YNbGa (No. 129) by r²SCAN => states at the Fermi level 0.41 per eV per atom
NaAgIrCl6 (No. 163) by r²SCAN => states at Fermi level with spin-orbit coupling 0.42 per eV per atom
ThCoSi3 (No. 107) by r²SCAN => electrons per atom (filled shells, Th 6d) 2.9, band centre from the Fermi level (filled shells, Th 6d) -3.97 eV, electrons per atom (filled shells, Th 5f) 0.7, band centre from the Fermi level (filled shells, Th 5f) -2.10 eV, electrons per atom (filled shells, Co 3d) 8.0, band centre from the Fermi level (filled shells, Co 3d) -2.31 eV
CsSb2O4(PO4) (No. 12) by r²SCAN => elastic constant (C44) 36.5 GPa, elastic constant (C55) 39.3 GPa, elastic constant (C66) 39.0 GPa, elastic constant (C15) -7.4 GPa, elastic constant (C25) -1.8 GPa, elastic constant (C35) -1.7 GPa
LaFe2Al10 (No. 63) by r²SCAN => density 4.17 g/cm³
ordered ScMg0.2Zn0.8 (No. 123) by r²SCAN => colour CIELAB (L*) 77, colour CIELAB (a*) 0.00, colour CIELAB (b*) 5, colour CIELAB (C*) 5
Ca2(SO4)2·H2O (P31) by r²SCAN => volume 12.0 Å³ per atom; vs measured: Ca2H2S2O9 (C2): volume 11.73 Å³/atom (diffraction)
ThCoSb (No. 216) by r²SCAN => gap slope with pressure 1.1 meV/GPa, computed gap slope with log volume -0.12 eV, computed least direct gap slope with log volume 0.71 eV, hydrostatic bulk modulus 117 GPa
TlSnBr3 (No. 161) by r2SCAN+rVV10 => volume 34.4 Å³ per atom
K2HgSiS4 (No. 5) by r2SCAN+rVV10 => energy above hull 21 meV/atom, cohesive energy 3.49 eV/atom, density 3.59 g/cm³, formation energy with spin-orbit coupling -1.024 eV/atom
FeRuRh6 (No. 123) by r²SCAN => largest spin moment within a sphere 3.38 μB
PbTm2S4 (No. 62) by r²SCAN => electrons per atom (filled shells, Pb 6s) 2.0, band centre from the valence band top (filled shells, Pb 6s) -6.67 eV, electrons per atom (filled shells, Pb 6p) 1.4, electrons per atom (filled shells, Tm 5d) 1.8, electrons per atom (filled shells, S 3p) 4.8, band centre from the valence band top (filled shells, S 3p) -1.80 eV
BaSbO2Cl (Cmcm) by HSE06 => computed band gap 3.98 eV
LaYPS (No. 160) by r²SCAN => elastic constant (C11) 152 GPa, elastic constant (C12) 44.0 GPa, elastic constant (C13) 61.2 GPa, elastic constant (C33) 133 GPa, elastic constant (C44) 69.8 GPa, elastic constant (C14) 22.0 GPa
K3InI4 (Cmmm) by r2SCAN+rVV10 => field gradient Vzz (In) -0.11 ×10²¹ V/m², field gradient's asymmetry (In) 0.30, quadrupole coupling size (In) 2.05 MHz, highest NQR line (In) 0.338 MHz
Sr2AuZn (P21/m) by r²SCAN => colour CIELAB (L*) 82, colour CIELAB (a*) 5, colour CIELAB (b*) 10, colour CIELAB (C*) 11
RbZn4As2P (P4/mmm) by r²SCAN => electrons per atom (filled shells, Rb 4p) 6.0, band centre from the valence band top (filled shells, Rb 4p) -11.93 eV, electrons per atom (filled shells, Zn 3d) 10, band centre from the valence band top (filled shells, Zn 3d) -7.47 eV, electrons per atom (filled shells, As 4s) 1.8, band centre from the valence band top (filled shells, As 4s) -10.58 eV
La5Ga2Ge5 (No. 12) by r²SCAN => colour CIELAB (L*) 77, colour CIELAB (a*) 1, colour CIELAB (b*) 3, colour CIELAB (C*) 4
In5SnBi (No. 123) by r²SCAN => mean Bader basin volume (In) 27.0 Å³, mean Bader basin volume (Sn) 28.7 Å³, mean Bader basin volume (Bi) 37.8 Å³
CaLaPtAg (Amm2) by r²SCAN => permittivity at 633 nm (ε1) -1.5, permittivity at 633 nm (ε2) 11
Ca2NiIr2 (No. 71) by r²SCAN => mean Bader charge (Ca) 1.36 e, mean Bader charge (Ni) -0.31 e, mean Bader charge (Ir) -1.21 e
In2USnSe4 (P2/m) by r2SCAN+rVV10 => magnetic moment 0.00 μB per atom
Sn3IrS8 (C2/m) by r2SCAN+rVV10 => elastic constant (C44) 13.4 GPa, elastic constant (C55) 13.8 GPa, elastic constant (C66) 56.2 GPa, elastic constant (C15) -4.8 GPa, elastic constant (C25) 5.5 GPa, elastic constant (C35) -1.7 GPa
La3IrGa3Ge2 (No. 189) by r²SCAN => mean Bader basin volume (La) 22.4 Å³, mean Bader basin volume (Ir) 25.1 Å³, mean Bader basin volume (Ga) 18.7 Å³, mean Bader basin volume (Ge) 26.9 Å³